DFT results

Q: What does r2SCAN+rVV10 give for hexagonal LaPtSb in No. 194?
A: The calculated bandgap is 0.00 eV.

Q: What does r2SCAN give for La2VRh3As4 in P-4m2?
A: The calculated bandgap is 0.00 eV.

Q: What does r2SCAN give for hexagonal CuGe2Mg3Sc3 in No. 189?
A: The calculated bandgap is 0.00 eV.

Task: estimate the HSE06 result for tetragonal GeInO6W in No. 102.
Answer: calculated bandgap 2.23 eV

Q: What does HSE06 give for monoclinic AgBiO3 (silver bismuthate) in No. 12?
A: The calculated bandgap is 0.16 eV.
In the lab, AgBiO3 (R-3) shows an optical gap of 0.8 eV (diffuse reflectance).

Q: What does HSE06 give for triclinic CsF8MoPb2 in No. 2?
A: The calculated bandgap is 3.31 eV.

Task: estimate the HSE06 result for YOS in Cmce.
Answer: calculated bandgap 2.17 eV

Q: What does HSE06 give for triclinic Mn2Se4Ta in No. 2?
A: The calculated bandgap is 0.40 eV.

Q: What does HSE06 give for orthorhombic As2SrZn2 in No. 62?
A: The calculated bandgap is 1.11 eV.

Task: estimate the HSE06 result for tetragonal AlPS4 (aluminium thiophosphate) in No. 82.
Answer: calculated bandgap 3.50 eV

Task: estimate the HSE06 result for monoclinic C7H10N6O8 in No. 15.
Answer: calculated bandgap 4.97 eV

Task: estimate the r2SCAN result for orthorhombic Al5LaPd2 in No. 71.
Answer: calculated bandgap 0.00 eV

Task: estimate the GW (G₀W₀@r2SCAN) result for hexagonal AsBeNa in No. 194.
Answer: calculated bandgap 2.45 eV

Q: What does HSE06 give for BaV2O6 in C2/m?
A: The calculated bandgap is 4.53 eV.

Task: estimate the HSE06 result for triclinic C18H36La2O18S6 in No. 2.
Answer: calculated bandgap 5.14 eV

Q: What does HSE06 give for trigonal Cl6NaPbSc in No. 163?
A: The calculated bandgap is 4.98 eV.

Task: estimate the HSE06 result for Sr2ZrOsO6 in C2/m.
Answer: calculated bandgap 0.42 eV

Q: What does r2SCAN give for monoclinic Mg3TeO6 (magnesium orthotellurate) in No. 14?
A: The calculated bandgap is 4.05 eV.

Q: What does HSE06 give for MgInF5 in C2/c?
A: The calculated bandgap is 7.07 eV.

Q: What does HSE06 give for monoclinic CrCsP2S3Se4 in No. 5?
A: The calculated bandgap is 2.67 eV.

Q: What does HSE06 give for MgZn4Se5 in P3m1?
A: The calculated bandgap is 2.52 eV.

Q: What does HSE06 give for monoclinic Ba3CuO9Os2 in No. 12?
A: The calculated bandgap is 1.62 eV.

Q: What does HSE06 give for RbCr3O5 in C2/m?
A: The calculated bandgap is 3.99 eV.

Task: estimate the HSE06 result for triclinic BrCl2V in No. 2.
Answer: calculated bandgap 2.82 eV

Task: estimate the HSE06 result for monoclinic CdGaO5Sb in No. 15.
Answer: calculated bandgap 3.35 eV

Q: What does HSE06 give for triclinic CuPdS6 in No. 2?
A: The calculated bandgap is 0.00 eV.

Q: What does HSE06 give for Cs2BaPbSb2 in Pmc21?
A: The calculated bandgap is 0.68 eV.

Task: estimate the HSE06 result for monoclinic Li5NiO8Si2 in No. 5.
Answer: calculated bandgap 2.62 eV

Q: What does HSE06 give for triclinic F6HgIP in No. 1?
A: The calculated bandgap is 2.82 eV.

Q: What does r2SCAN give for hexagonal Ir3La7 in No. 186?
A: The calculated bandgap is 0.00 eV.
Experimentally, Ir3La7 (P63mc) has a band gap of 0 eV (a metal, no gap).

Q: What does r2SCAN give for hexagonal CeH2LaSe2 in No. 187?
A: The calculated bandgap is 0.73 eV.

Q: What does r2SCAN give for monoclinic Ge2P2S6 in No. 14?
A: The calculated bandgap is 2.27 eV.